Computed values

r²SCAN run on monoclinic Be2NbN3 (Cc) finished: formation energy from the elements = -1.14 eV per atom
HSE run on trigonal LiGa3N3H (P3m1) finished: formation energy from the elements = -0.49 eV per atom
r²SCAN run on Sc2(CN2)3 (R-3c) finished: formation energy from the elements = -0.86 eV per atom
r²SCAN run on rhombohedral In6Se7 (R-3m) finished: formation energy from the elements = -0.60 eV per atom
r²SCAN run on nickeline (nickel arsenide) (P6_3/mmc) finished: formation energy from the elements = -0.29 eV per atom [measured: formation enthalpy = -73.3 kJ/mol (298.15 K)]
r²SCAN run on orthorhombic silica (Fddd), no spin finished: formation energy from the elements = -2.89 eV per atom [measured: SiO2 (P3121): formation enthalpy = -910.9 kJ/mol (298 K, Kubaschewski thermochemical tables)]
r²SCAN run on monoclinic NaCa3Nb4O12 (Pm) finished: formation energy from the elements = -3.00 eV per atom
r2SCAN+U run on NaFePtO4 (P2/m) finished: formation energy from the elements = -1.37 eV per atom